## Hg$_2$ZnS$_2$Se (P1)
PET-OMAD-S (machine-learned potential) results
volume per atom: 24.1 Å^3/atom

## tetragonal γ-AlLiO$_2$
SevenNet-0 (machine-learned potential) results
volume per atom: 10.8 Å^3/atom
measured: volume = 10.43 Å³/atom (345 K, diffraction)

## AlInN$_2$ (R3m)
DFT-PBE results
volume per atom: 13.3 Å^3/atom

## MoW (Cmme)
EAM (force field) results
volume per atom: 15.8 Å^3/atom